First-principles data

- Au8Ag (space group #139), -1% [110] uniaxial strain: GGA-PBEsol volume per atom 17.0 A^3/atom
- ordered PbS0.25Se0.5Te0.25 (space group #160): r²SCAN volume per atom 30.0 A^3/atom
- BaCaCuZn4Ge3 (space group #115): HSEsol volume per atom 19.4 A^3/atom
- Pt2Si3 (space group #194), +1% [11-20] uniaxial strain: LAK volume per atom 16.1 A^3/atom
- C12H8O4S4 (space group #20), -1.2% biaxial strain parallel to (001): SevenNet-l3i5+D3(BJ) (machine-learned potential) volume per atom 10.4 A^3/atom [measured: unstrained C12H8O4S4 (C2221): volume 11.22 Å³/atom (293 K, diffraction)]
- FeO4 (space group #15), pressure: 1.5 GPa: r2SCAN+D3(BJ) (remark: doubtful: two programs disagree under rev-vdW-DF2) volume per atom 11.9 A^3/atom
- ZrRu3N4 (space group #65), pressure: 6 GPa: MACE-MPA-0 (machine-learned potential) volume per atom 10.3 A^3/atom
- InCr4NiSe8 (space group #216), +0.75% [001] uniaxial strain: GGA-PBEsol (remark: doubtful) volume per atom 20.2 A^3/atom
- PbSnGePAs (space group #1): LDA volume per atom 25.0 A^3/atom
- K2NiF4-type La2NiO4, +1.5% [001] uniaxial strain: SevenNet-l3i5 (machine-learned potential) (remark: not the ground state) volume per atom 13.8 A^3/atom [measured: unstrained La2NiO4 (I4/mmm): volume 13.61 Å³/atom (diffraction)]
- face-centered cubic argon, pressure: 3 GPa: vdW-DF3-opt2 volume per atom 26.7 A^3/atom
- UPtIn (space group #189): GGA-PBEsol volume per atom 20.9 A^3/atom
- C2F6Hg2O6S2 (space group #2), pressure: 3 GPa: rVV10 volume per atom 12.9 A^3/atom [measured: C2F6Hg2O6S2 (P-1) at ambient pressure: volume 15.53 Å³/atom (diffraction)]
- In5N3As2 (space group I4/mmm): PET-OMAD-S (machine-learned potential) volume per atom 17.5 A^3/atom
- ZrTiIr4Cu2 (space group P4/mmm), at 6 GPa: SevenNet-l3i5 (machine-learned potential) (remark: doubtful: it relaxed to a cell whose proportions differ from the given one's by over 8%) volume per atom 14.5 A^3/atom
- PtCuZn4 (space group C2/m): GGA-PBEsol volume per atom 13.4 A^3/atom
- CrAu2Ni (space group I-4m2), -2.4% uniaxial strain along [110]: MACE-MPA-0 (machine-learned potential) volume per atom 15.3 A^3/atom
- Ga5N2PSb2 (space group #160), pressure: 10 GPa: PET-OMat-S (machine-learned potential) volume per atom 16.8 A^3/atom
- C18H4Cl4N4S4 (space group #2): PET-MAD-S 1.6+D3(BJ) (machine-learned potential) volume per atom 13.6 A^3/atom [measured: volume 13.47 Å³/atom (93 K, diffraction)]
- CoCuIn (space group #107): MACE-MPA-0 (machine-learned potential) volume per atom 14.3 A^3/atom
- ordered RbTe0.5Se0.5S2 (space group #1), +2.4% [001] uniaxial strain: r²SCAN volume per atom 32.0 A^3/atom
- Co4Ga3Sn (space group #123), -0.75% [100] uniaxial strain: r²SCAN volume per atom 12.3 A^3/atom
- C2H8INOGe (space group P-1), at 4.5 GPa: r2SCAN+rVV10 volume per atom 9.8 A^3/atom
- La2CoRu2Ni (space group #12): GGA-PBEsol volume per atom 17.0 A^3/atom